Computed values

HSE06 hybrid DFT gives BaDyCuTe3 (Cmcm, no. 63) an E_form of -1.49 eV atom⁻¹.

r2SCAN meta-GGA gives Ba3FeSbO7 (Cmcm, no. 63) an E_form of -2.46 eV atom⁻¹.

r2SCAN meta-GGA predicts that Ni9SiSb2 (P4/mmm, no. 123) has a B_0 of 201 GPa.

r2SCAN meta-GGA predicts that Fe4Al3Si (P4/mmm, no. 123) has a ρ of 5.82 g cm⁻³, a formation energy with respect to competing phases of 30 meV per atom, an energy of cohesion of 4.49 eV atom⁻¹ and a DOS at E_F of 0.38 per eV per atom.

r²SCAN+U predicts that V2WO8 (Cm, no. 8) has a B_0 of 97 GPa.

r2SCAN meta-GGA predicts that the (211) surface of B2 AuZn (Pm-3m) has a vacuum work function of 4.72 eV.

As measured, InGaO3 (P63/mmc) has a volume of 11.42 Å³/atom (diffraction). r²SCAN+U predicts that InGaO3 (Pnma) (no spin) has an average volume per atom of 10.5 Å3/atom.

r2SCAN meta-GGA predicts that SrCu2CdSn (Cm, no. 8) (no spin) has a ρ of 6.64 g cm⁻³, an energy of cohesion of 3.03 eV atom⁻¹ and a DOS at E_F of 0.40 per eV per atom.

r2SCAN meta-GGA gives MgPtO3 (R-3, no. 148) an average volume per atom of 10.8 Å3/atom.

r2SCAN meta-GGA predicts that zinc-blende GeSi (F-43m) has a magnetic moment per atom of 0.00 μ_B/atom.

r²SCAN+rVV10 predicts that the (010) face of NaBaBS3 (C2/m, no. 12) has a specific surface energy of 0.54 J m-2.

r2SCAN meta-GGA predicts that Mn2Be3B2 (Cmmm, no. 65) has a ρ of 4.53 g cm⁻³, a formation energy with respect to competing phases of 112 meV per atom, an energy of cohesion of 4.50 eV atom⁻¹ and a DOS at E_F of 0.24 per eV per atom.

r²SCAN+rVV10 gives the (1-11) face of SrH4P2O6 (P-1, no. 2) a specific surface energy of 0.40 J m-2.

r2SCAN meta-GGA gives the (10-10) face of Li6AgCd2 (R-3m, no. 166) a vacuum work function of 3.41 eV.

a Pourbaix diagram (r²SCAN, with tabulated energies of ions and oxides) gives Zr2ZnAs (P21/m, no. 11) (pH: 7) a Pourbaix decomposition energy at pH 7 and 0 V of 2.41 eV atom⁻¹, a fraction of non-O, non-H atoms dissolved or released as gas at pH 7 and 0 V of 25 % and a Pilling–Bedworth ratio for the O-containing solids formed at pH 7 and 0 V of 1.0.

r²SCAN+U predicts that NaMo2(P2O7)2 (P1, no. 1) (remark: the magnetic order is undecided) has a maximum on-site magnetic moment of 1.75 μ_B, a volume magnetization μ_0M of 0.21 T and an energy gain of the FM state over the most stable alternative spin configuration of 0.0 meV per magnetic atom.

r2SCAN meta-GGA predicts that the (110) surface of Fe5GaAl4 (P4/mmm) has a vacuum work function of 4.52 eV.

r2SCAN meta-GGA predicts that the (10-14) face of Ba2SrTeO6 (R-3, no. 148) has a specific surface energy of 1.12 J m-2.

r²SCANh gives MgTiN2 (R-3m, no. 166) a calculated band-gap energy of 1.25 eV.

HSE06 hybrid DFT gives Ca10Si3O12(SO4)3F2 (Pm) a calculated band-gap energy of 6.49 eV.

r2SCAN meta-GGA predicts that TiSn9O20 (C2/m, no. 12) has an E_form of -2.00 eV atom⁻¹.

r²SCAN+rVV10 gives CdPtSeO6 (P-31c, no. 163) a modulus of rigidity (G) of 64 GPa and an elastic modulus (E) of 168 GPa.

r2SCAN meta-GGA predicts that the (10-1) surface of Li2PbO3 (C2/c) has a specific surface energy of 0.73 J m-2.

r²SCAN+U predicts that 2H delafossite copper(I) chromite has a ρ of 5.60 g cm⁻³ and a formation energy with respect to competing phases of -59 meV per atom.

HSE06 hybrid DFT gives Ba3Sb2O6 (P-1, no. 2) a calculated band-gap energy of 3.78 eV.

r2SCAN meta-GGA predicts that Cs3Mg2H7 (P21/m, no. 11) has a calculated band-gap energy of 3.74 eV.

r2SCAN meta-GGA gives the (312) surface of Ta2Be (I4/mcm) a vacuum work function of 4.31 eV.

r2SCAN meta-GGA gives Nb2FeAl3 (P63/mmc, no. 194) an E_form of -0.41 eV atom⁻¹.

G0W0@r²SCAN (with r²SCAN's spin-orbit coupling added) predicts that P4O7Se (P-1, no. 2) has a minimum vertical band gap from one-shot GW with spin-orbit coupling of 6.32 eV and a calculated energy of the minimum direct gap above E_g in G₀W₀ with SO coupling of 0.12 eV.

r2SCAN meta-GGA predicts that Tl2WCl6 (I4/mmm) has a strain at ultimate tensile strength (UTS) of 7 % and a σ_ideal for tension along a cube edge of 1.17 GPa.

r2SCAN meta-GGA gives the (10-10) face of TiPdGe (P-62m, no. 189) a specific surface energy of 1.79 J m-2.

r2SCAN meta-GGA gives the (201) face of Fe3Co7 (C2/m, no. 12) a specific surface energy of 2.70 J m-2.